Simulation summary

| formula | symmetry | system | measured | theory | remark | result |
|---|---|---|---|---|---|---|
| ordered Ga0.75Al0.25P0.5Sb0.25As0.25 | P1, #1 | - | - | HSE06 | - | theoretical band gap Eg 1.04 eV |
| W3S5Se | P3m1, #156 | - | - | HSE06+D3(BJ) | - | theoretical band gap Eg 1.32 eV |
| Co2WSi3 | P-4m2, #115 | +0.8% biaxial strain in the (001) plane | - | SOGGA | - | E(ε) − E(0) 2.005 meV/atom; mean in-plane stress σ∥ (positive = tensile) 3.086 GPa |
| LiCdAlTe3 | Cm, #8 | - | - | PBEsol | - | volume per atom 30.9 Å³ per atom |
| Ca3Sc4O9 | R3, #146 | - | - | PBEsol | - | average electron effective mass 2.11 mₑ |
| YAB (YAl3B4O12) | - | at 16 GPa | YAl3B4O12 (R32) at ambient pressure: optical gap 7.29 eV (vacuum-ultraviolet transmission cutoff) | HSE12s | - | theoretical min. direct gap 8.008 eV |
| Cd3SnS3Se | P4/mmm, #123 | on the lattice of Cd3ZnS3Se | - | PBEsol | - | R at 589 nm 46.09 %; refractive index at 589 nm 3.393; extinction coefficient κ (λ = 589 nm) 2.424; refractive index at 193 nm 1.299; extinction coefficient κ (λ = 193 nm) 2.033 |
| Ge2SnS3 | P-3m1, #164 | - | - | r2SCAN | - | heat of formation -0.22 eV per atom |
| BaScTe2F | P4/mmm, #123 | - | - | r2SCAN | - | theoretical min. direct gap 0.527 eV |
| Li5SbO5 | C2/m, #12 | - | - | r2SCAN | - | heat of formation -2.11 eV per atom |
| CsGeSbI6 | P-31c, #163 | - | - | r2SCAN | - | theoretical band gap Eg 2.63 eV |
| Mn3GaVSe8 | R3m | +0.5% biaxial strain in the (0001) plane | - | HSE06 | doubtful | net magnetization 0.54 μB per atom |